Q: What does optB88-vdW give for substitutional chlorine on the sulfur site (Cl<sub>S</sub>) (site 2 of 2) in 4H-tin disulfide (1-in-16 replacement) (remark: doubtful: it includes the strain energy of another functional's geometry)?
A: The energy of substitution is -0.56 eV.

Task: estimate the DFT-PBEsol result for the (100) Be<sub>2</sub>Cd<sub>3</sub>S<sub>4</sub>Te surface [I-4m2] (3.9 Å thick).
Answer: calculated energy band gap 1.29 eV

Q: What does DFT (LDA) give for rutile germania [P4<sub>2</sub>/mnm]?
A: The a-axis length is 4.384 angstrom, the lattice constant c is 2.872 angstrom, the crystallographic density D<sub>x</sub> is 6.296 g/cm3, the mean NN distance is 1.874 angstrom and the shortest interatomic distance is 1.874 angstrom.
As measured, it has a = 4.395, c = 2.86 Å (X-ray diffraction) and a density of 6.239 g/cm³ (tetragonal, 298 K).

Task: estimate the DFT-PBE result for the (11-20) Mg<sub>5</sub>S<sub>3</sub>Se<sub>2</sub> surface [R3m] (6.2 Å thick).
Answer: electron affinity (EA) 3.15 eV

Task: estimate the DFT-PBE result for the (0001) InAl<sub>3</sub> surface [P6<sub>3</sub>/mmc] (10.3 Å thick).
Answer: mean NN distance 2.917 angstrom, extent of the slab's atomic coordinates along the surface normal 8.644 angstrom and shortest interatomic distance 2.873 angstrom

Task: estimate the PET-MAD-S 1.6 (machine-learned potential) result for marcasite FeTe2 [Pnnm].
Answer: V/N 21.2 Å³/atom
As measured, it has a volume of 21.44 Å³/atom (diffraction).

Task: estimate the PW91 result for Te substituting for Br in CsBr [I4/mmm] (under -1.5% of biaxial strain in the (001) plane, 1 in 16).
Answer: total spin magnetic moment of the cell 1 μ_B and highest spin moment of any atom 0.421 μ_B

Q: What does DFT-r2SCAN give for B substituting for C (site 2 of 3) in Ta4NbC5 [R-3m] (6.67% B)?
A: The average DOS within approximately ±0.4 eV of the Fermi level is 0.322 states/eV per atom.

Q: What does DFT (LDA) give for the (100) Al<sub>3</sub>PAs<sub>2</sub> surface [I-4m2] (5.9 Å thick)?
A: The ionization energy is 5.60 eV.

Task: estimate the DFT-PBE result for a 2D sheet of Sn<sub>2</sub>SSe (remark: doubtful).
Answer: electron affinity (EA) 3.36 eV

Task: estimate the MEAM (force field) result for the (0001) hcp lead surface [P6<sub>3</sub>/mmc] (5.8 Å thick).
Answer: E<sub>surf</sub> 0.34 J/m^2
Experimentally, Pb (fcc, Fm-3m) has a mean surface energy of 0.61 J/m² (value for 0 K).

Task: estimate the DFT-PBEsol result for Co<sub>3</sub>Cu [C2/m].
Answer: total magnetic moment per atom 1.22 Bohr magnetons per atom

Task: estimate the DFT-PBEsol result for YScAlN<sub>3</sub> [P3m1].
Answer: Voigt–Reuss–Hill shear modulus 122.9 GPa, VRH Young's modulus 306.7 GPa, elastic stiffness constant C<sub>11</sub> 371.9 GPa, elastic stiffness constant C<sub>12</sub> 131.2 GPa and elastic stiffness constant C<sub>13</sub> 98.00 GPa

Task: estimate the PBE+D3(BJ) result for a neutral vacancy on the germanium sublattice (V<sub>Ge</sub>) (next to 3 Ge and 1 Sn) in SnGe<sub>3</sub> [R3m] (28 atoms per supercell).
Answer: average DOS within approximately ±0.4 eV of the Fermi level 0.248 states/eV per atom

Task: estimate the DFT-PBE result for the (100) FePCl surface [Pmn2<sub>1</sub>] (5.0 Å thick) (remark: doubtful).
Answer: vacuum work function 5.19 eV

Q: What does DFT-r2SCAN give for NbVCO [R3m]?
A: The V/N is 10.4 Å³/atom.